DFT results

Compound & Space group & Theory & Atomic volume [Å3/atom] & observed \\
\hline
CoMoRuW & Pmm2 & PBEsol & 14 & - \\
wurtzite InSb & - & BLYP & 39 & InSb (F-43m): volume = 33.85 Å³/atom (diffraction) \\
Br$_4$C$_4$S$_3$ & P$\bar{1}$ & r2SCAN+D3(BJ) & 23 & - \\
Ba$_2$Se$_2$Te & I4/mmm & LDA & 32 & - \\
Cu$_3$Ga$_2$Sb & P4/mmm & r2SCAN & 16 & - \\
HgMgO$_6$Sn$_2$ & R3 & PBEsol & 12 & - \\
Ba2ScAgO4 & P4/mmm & r2SCAN & 18 & - \\
Ag$_2$Mo & Cmcm & N12 & 17 & - \\